formula & space group & system & functional & calculated electronic band gap [eV] & measured \\
\hline
cubic strontium titanate & - & (110) biaxial strain, ε$_∥$ = +2%, ε$_⊥$ = 0 & GLLB-SC & 3.7 & unstrained SrTiO3 (Pm-3m): band gap = 3.2 eV (bulk) \\
ordered VNiGe$_{0.25}$Si$_{0.75}$ & Pm & - & WC & 0.0 & - \\
Ni$_2$PdIn$_3$ & Cmmm & under biaxial strain of +1% in the (001) plane & GGA-PBEsol & 0.0 & - \\
Sb$_2$SSeI$_2$ & Pmn2$_1$ & under +3.6% shear between [100] and [001] & PBEsol+D3 & 1.3 & - \\
MnZnO2 & P3m1 & - & GGA-PBEsol & 0.0 & - \\
VMnP & P4/nmm & - & GGA-PBE & 0.0 & - \\
ordered In$_{0.5}$Al$_{0.5}$ & R$\bar{3}$m & pressure: 8 GPa & RPBE & 0.0 & - \\
ordered Mg$_{0.5}$Cd$_{0.5}$Te & P3m1 & pressure: 8 GPa & HSE06@PBE & 2.7 & - \\
BiSb3Se6 & - & sheet, +1.5% biaxial strain in its plane & HSE06@PBE & 0.9 & - \\
ordered HfSn$_{0.5}$Si$_{0.25}$Ge$_{0.25}$O$_4$ & P$\bar{4}$m2 & - & HSE06@PBE & 5.0 & - \\
NaAuBr$_2$ & R$\bar{3}$m & - & HSE06@PBE & 1.9 & - \\
La$_2$In$_3$Sn$_2$Pb & Pmmm & - & WC & 0.0 & - \\
ordered AlSe$_{0.5}$S$_{0.5}$ & R3m & under biaxial strain of +2.4% in the (0001) plane & PBE+D4 & 1.0 & - \\
Li$_2$AsPS$_6$ & Cm & under biaxial strain of +3% in the (100) plane & HSE06@PBE & 2.6 & - \\
dicalcium cuprate & Immm & with the lattice vectors of Sr$_2$CuO$_3$ & GGA-PBEsol & 0.0 & unstrained Ca2CuO3 (Immm): band gap = 1.7 eV (electron spectroscopy) \\
CuPt-ordered Ga$_{0.5}$Al$_{0.5}$As & - & (0001) biaxial strain, ε$_∥$ = +2%, ε$_⊥$ = 0 & HSE06@PBE & 0.9 & - \\
Ge$_2$N$_2$O & Cmc2$_1$ & under biaxial strain of -3.6% in the (100) plane & r²SCAN & 3.2 & - \\
Pb$_2$HfSnO$_6$ & Pmm2 & - & HSE06@PBE & 3.8 & - \\
β-Ge3N4 & P63/m & +3% biaxial strain in the (0001) plane, other dimensions held & HSE06@PBE & 2.4 & - \\
wurtzite silicon carbide & - & - & PBE0 & 3.9 & band gap = 3.33 eV (2H) \\
ordered Hf$_{0.2}$Zr$_{0.4}$Ti$_{0.4}$N & I4/mmm & under biaxial strain of +1.2% in the (110) plane & revPBE & 0.0 & - \\
titanium orthosilicate & P$\bar{6}$m2 & - & r2SCAN+D3(BJ) & 4.4 & - \\
ordered In$_{0.5}$Al$_{0.5}$ScO$_3$ & R3 & - & HSE & 5.5 & - \\
SnPtSe$_4$ & - & 2D sheet, biaxial strain ε$_∥$ = +3% & GGA-PBEsol & 1.0 & - \\
BaAl$_2$Te$_4$ & I422 & - & HSE06@PBE & 2.0 & - \\
NbWS4 & - & sheet, +2.4% biaxial strain in its plane & AM05 & 0.0 & - \\
InGa$_5$SbAs$_5$ & P3m1 & under biaxial strain of +1% in the (0001) plane & LDA & 0.0 & - \\
Ta$_4$GeC$_3$ & P$\bar{4}$3m & - & vdW-DF & 0.0 & - \\
rubidium trisulfide & Cmc2$_1$ & (100) biaxial strain, ε$_∥$ = +1%, ε$_⊥$ = 0 & LDA & 1.1 & - \\
rocksalt lead telluride & - & - & GW (G0W0 from PBE) & 1.1 & band gap = 0.29 eV (powder, diffuse reflectance) \\
ScGa$_2$AlS$_6$ & R3 & - & SCAN & 1.8 & - \\
AgCuAl$_2$ & P4mm & uniaxial [100] strain of +1.5% & GGA-PBE & 0.0 & - \\